HSE06@PBE gives PbTe2Zn [R3m] a calculated direct gap Eg,dir of 1.857 eV. LDA predicts that AlSnZn6 [R-3m] has a DOS within ~0.2 eV of EF of 0.364 states/eV per atom. SevenNet-l3i5 (machine-learned potential) gives ordered ZnTa0.5Nb1.5Ge2Sb [I4mm] a cell volume per atom of 18.5 A^3/atom. LDA predicts that CN2Ti2V [C2/m] has a DOS within ~0.4 eV of EF of 0.426 states/eV per atom. PBEsol gives Ag4TeO5 [P-1] (remark: doubtful: the gap is so narrow that the bands may be crossed or inverted) a calculated direct gap Eg,dir of 0.176 eV. PBEsol predicts that Ba2NbO6Sc [P4/mmm] (+3% uniaxial strain along [110], other dimensions held) (remark: doubtful) has a reciprocal of the direction-averaged inverse hole effective mass of 1.636 m0. PBEsol predicts that Cl6CsPbRb [F-43m] has a cell volume per atom of 30.4 A^3/atom. r2SCAN predicts that stannite Cu2HgGeS4 [I-42m] (+1.5% biaxial strain in the (001) plane) has a strain along the (001) plane normal of -2.006 %. PBEsol gives Pt2GeSi [Pmn21] (at 10 GPa) a calculated energy gap of 0.00 eV. PBEsol predicts that lanthanum metaphosphate [C2221] has a cell volume per atom of 13.9 A^3/atom. Measurements on it find a volume of 13.90 Å³/atom (diffraction). PBEsol+D3 gives ordered GaSe0.5S0.5 [P63mc] (-2% uniaxial strain along [1-100]) an effective mass of electrons of 0.41 m0. PBEsol gives Ge6SeTe5 [Cm] a Debye temperature from elastic constants of 255.5 K. r2SCAN gives GaIn2SeTe2 [Immm] (at 3 GPa) an a-axis length of 4.141 Å, a unit-cell parameter b of 5.984 Å, a length of lattice vector c of 12.45 Å, a ρ_calc of 6.823 g/cm3, an average distance from each atom to its closest neighbor of 2.875 Å and a shortest Se–X distance (X in the first shell) of 2.853 Å. PBEsol gives a 2D sheet of vanadium diselenide (+1% uniaxial strain along a shortest lattice vector, other dimensions held) (remark: not the ground state) an elastic strain energy of 0.717 meV/atom and a uniaxial stress as force per unit width (positive for tension) of 0.790 N/m. PET-MAD-S 1.6+D3(BJ) (machine-learned potential) predicts that Ba3CaF8 [Pm-3m] has a cell volume per atom of 17.9 A^3/atom. MACE-MPA-0 (machine-learned potential) gives ordered Ba0.5Sr0.5TiO3 [Fm-3m] (+1.5% biaxial strain in the (001) plane) an elastic strain energy of 5.553 meV/atom and a ⟨σ∥⟩ (tension positive) of 4.535 GPa. HSE06 gives Ba3O9TiZr2 [P4/mmm] (+1% uniaxial strain along [110]) a calculated energy gap of 3.24 eV. PET-OMat-S (machine-learned potential) gives Al8EuSr [Cmmm] a softest optical mode frequency at q = 0 (negative if unstable) of 66.86 cm-1. PBEsol gives NSc3Se3 [P-62m] (+3% uniaxial strain along [11-20], other dimensions held) an average distance from each atom to its closest neighbor of 2.328 Å, a shortest N–X distance (X in the first shell) of 1.922 Å and a maximum first-shell bond length around nitrogen of 1.927 Å. PBE0@PBE gives a 2D sheet of BiSbSeTe2 (+4.5% uniaxial strain in its plane, at right angles to a shortest lattice vector) a CBM depth below vacuum of 4.44 eV. PBEsol gives Rb2Se3 [Cmc21] a ρ_calc of 4.204 g/cm3, an average distance from each atom to its closest neighbor of 2.804 Å, an a-axis length of 7.598 Å, a unit-cell parameter b of 10.98 Å, a length of lattice vector c of 7.720 Å and an average first-shell bond length around the Rb site of 3.549 Å. Experiment gives it a = 7.856, b = 10.858, c = 7.977 Å (diffraction, on the paper's own axes). PBEsol predicts that half-Heusler yttrium palladium bismuthide has a softest optical mode frequency at q = 0 (negative if unstable) of 131.4 cm-1. PBE+D3(BJ) gives ReSe2Te2W [P3m1] a ΔEf of -0.10 eV atom⁻¹. PBEsol predicts that Ga2NAs [P3m1] has a ρ_calc of 5.719 g/cm3, an average distance from each atom to its closest neighbor of 2.114 Å, an a-axis length of 3.585 Å, a length of lattice vector c of 11.91 Å and an avg. NN distance at the As site (4 neighbors) of 2.360 Å. SCAN gives a 2D sheet of BiS3Sb (+3% biaxial strain in its plane) (remark: doubtful) a CBM depth below vacuum of 5.65 eV. PET-OMat-S (machine-learned potential) predicts that Fe3Mn [P4/mmm] (+1% biaxial strain in the (100) plane) has an elastic strain energy of 1.508 meV/atom and a ⟨σ∥⟩ (tension positive) of 2.141 GPa. PBEsol predicts that tetragonal AuCl3Cs perovskite (+1.6% uniaxial strain along [001]) has a softest optical mode frequency at q = 0 (negative if unstable) of 34.05 cm-1. PBE predicts that β-molybdenum digermanide [I4/mmm] (+0.5% biaxial strain in the (001) plane) (remark: without LO-TO splitting) has a highest Γ-point phonon frequency of 247 cm-1. PBEsol predicts that cesium hexafluoroarsenate [R-3] (on the lattice of RbAsF6) has an average distance from each atom to its closest neighbor of 1.918 Å and an avg. NN distance at the Cs site (12 neighbors) of 3.053 Å. PBEsol predicts that ZnGa2Se4 [Ama2] (-1% biaxial strain in the (001) plane) has an a-axis length of 7.703 Å, a unit-cell parameter b of 7.692 Å, a length of lattice vector c of 11.00 Å, a ρ_calc of 5.305 g/cm3, an average distance from each atom to its closest neighbor of 2.401 Å and a shortest Se–X distance (X in the first shell) of 2.365 Å. In experiments on unstrained ZnGa2Se4 (defect chalcopyrite, I-4), the density is 5.21 g/cm³ (structure type marked uncertain). optB86b-vdW predicts that beta′-AgZn [Pm-3m] has a calculated energy gap of 0.00 eV. Experiment gives AgZn (phase not stated) a band gap of 0 eV (metallic, no gap). CHGNet 0.3.0 (machine-learned potential) gives Cu3Ni [R-3m] (+2% biaxial strain in the (0001) plane) an elastic strain energy of 7.171 meV/atom and a ⟨σ∥⟩ (tension positive) of 4.691 GPa.